Task: estimate the PET-OMat-S (machine-learned potential) result for Ta4Nb3MoC6 (Pm).
Answer: mean atomic volume 12 Å3/atom

Q: What does GGA-PBE give for neutral B at an interstitial site in L12 Mg3In (periodic cell with 32 atoms)?
A: The electronic density of states near the Fermi level (within about 0.4 eV) is 0.355 states/eV per atom.

Task: estimate the GGA-PBEsol result for KNaTeO3 (P3).
Answer: E_f -1.5 eV/atom

As measured, BiAsO4 (I41/a) has a volume of 12.58 Å³/atom (diffraction).
Q: What does GGA-PBE give for BiAsO4 (I41/a)?
A: The mean atomic volume is 13 Å3/atom.

Task: estimate the GGA-PBE result for a neutral P-on-Al antisite in zinc-blende AlP (F-43m) (54-atom cell, P-rich).
Answer: energy of formation 1.7 eV

Task: estimate the GGA-PBEsol result for rhombohedral indium arsenide (InAs) (R-3m, rhombohedral) (with +0.8% equibiaxial strain applied parallel to (111)).
Answer: cell length a 4.030 Å and c 9.706 Å

In experiments on InSb (F-43m), the bulk modulus is 48.31 GPa.
Q: What does PET-OMat-S (machine-learned potential) give for zinc-blende InSb (F-43m)?
A: The bulk modulus B0 is 38 GPa.

Q: What does GGA-PBE give for the rutile vanadium dioxide(100) surface (9.1-Å-thick slab) (remark: doubtful: it includes the strain energy of another functional's geometry)?
A: The specific surface energy is 0.6 J/m².